Calculated properties

DFT-HSE06 run on ZnCdHg4Se2Te4 (C2) finished: calculated energy gap = 1.95 eV
WC run on NaIrS2 (P-3m1) finished: directionally averaged hole effective mass (harmonic mean) = 0.893 m0
DFT-PBEsol run on Mg5NiIn (P4/mmm), +0.75% biaxial strain in the (001) plane (remark: doubtful) finished: E(ε) − E(0) = 0.223 meV per atom
PBEsol+D3(BJ) run on SrCuSF (No. 129) finished: calculated lowest direct band-gap energy E_dir = 1.803 eV; vs experiment: band gap = 3.1 eV
GW (G0W0@r2SCAN) run on Pb2Hg2SSe3 (Cm) finished: calculated energy gap = 0.63 eV
M08-SO run on CdZrSi2O7 (No. 5) finished: calculated energy gap = 8.30 eV
DFT-r2SCAN run on HgGaSbSe (R3m) finished: Voigt–Reuss–Hill shear modulus = 24.27 GPa, Hill Young's modulus EH = 62.77 GPa, C11 = 83.90 GPa, C12 = 31.23 GPa, C13 = 30.52 GPa, C33 = 104.2 GPa
DFT-HSE06 run on Ca2ScO3F (No. 129), cell parameters taken from Sr2ScO3F finished: mean nearest-neighbor separation = 2.176 angstrom, avg. 1NN shell distance (Ca site) = 2.425 angstrom
PET-MAD-S 1.6 (machine-learned potential) run on Au5Cu3 (No. 107) (remark: without LO-TO splitting) finished: ω_max(Γ) = 190 1/cm
DFT-r2SCAN run on LiAg2SbSe4 (P-42m) finished: compression modulus = 10 GPa
BEEF-vdW run on MoInO4 (Cmmm) finished: cell volume per atom = 12.5 Å^3/atom
PET-OMat-S (machine-learned potential) run on Fe3Se4 (No. 12), under uniaxial strain of -3% in the [100] direction finished: E(ε) − E(0) = 3.598 meV per atom, longitudinal stress in uniaxial tension (+) or compression (−) = -2.192 GPa